| crystal | space group | measured | method | remark | mean atomic volume [Å3/atom] |
|---|---|---|---|---|---|
| AlGa$_2$N$_3$ | Imm2, orthorhombic | - | PBEsol | - | 11.1 |
| CaGa3Si | I4mm | - | PET-OMat-S (machine-learned potential) | - | 20.3 |
| magnesium scandium sulfide thiospinel | - | volume 21.43 Å³/atom (diffraction) | PBEsol | - | 21.2 |
| Sr$_2$ZrTiO$_6$ | I4/m, tetragonal | - | rigid-ion Morse (force field) | - | 13.1 |
| MoSeTe | P-3m1, trigonal | - | PET-OMat-S+D3(BJ) (machine-learned potential) | - | 22.0 |
| Pt$_6$GeGaSi | P-6, hexagonal | - | PET-MAD-S 1.6 (machine-learned potential) | - | 15.1 |
| magnesium alanate (MgAl$_2$H$_8$) | P-3m1, trigonal | - | r²SCAN+D3(BJ) | - | 12.1 |
| LuRh$_3$B$_2$ | P6/mmm, hexagonal | - | SevenNet-0 (machine-learned potential) | - | 13.1 |
| In4GaAs5 | Cm | - | PBEsol | - | 27.2 |
| lithium antimonate (LiSbO$_3$) | R-3, rhombohedral | LiSbO3 (Pnna): volume 10.78 Å³/atom (diffraction) | PBEsol | - | 11.4 |
| CoAg | P-6m2 | - | SevenNet-l3i5 (machine-learned potential) | - | 14.6 |
| BaSrTiNbO$_6$ | F-43m, cubic | - | AM05 | - | 12.8 |
| NbW$_2$ZrSi$_4$ | Pm, monoclinic | - | PET-OMat-S (machine-learned potential) | - | 15.4 |
| potassium nitrate (KNO$_3$) | R3m, rhombohedral | volume 15.92 Å³/atom (diffraction) | PBE | - | 16.6 |
| ZrSSe | P3m1, trigonal | - | vdW-DF-C09 | - | 23.2 |
| marcasite FeTe2 | Pnnm | volume 21.44 Å³/atom (diffraction) | PBE | - | 21.4 |
| YTaBr$_3$Cl$_5$ | P1, triclinic | - | PBE+D3(BJ) | - | 30.0 |
| ScGaO3 | C2/m | - | MACE-MPA-0+D3(BJ) (machine-learned potential) | - | 11.9 |
| potassium sulfide (K$_2$S) | Fm-3m, cubic | volume 33.65 Å³/atom (diffraction) | MACE-MPA-0 (machine-learned potential) | - | 34.9 |
| barium-I | - | volume 63.44 Å³/atom (300 K, diffraction) | LDA | - | 54.3 |
| Pt2Ga3 | P-3m1 | volume 15.95 Å³/atom (diffraction) | PBEsol | - | 16.3 |
| GdC2 | I4/mmm | - | PBEsol | not the ground state | 14.0 |
| BiSbP$_2$O$_{10}$ | P-1, triclinic | - | MACE-MPA-0 (machine-learned potential) | - | 13.8 |
| rock-salt ScS | Fm-3m | volume 17.23 Å³/atom (diffraction) | PBEsol | - | 17.0 |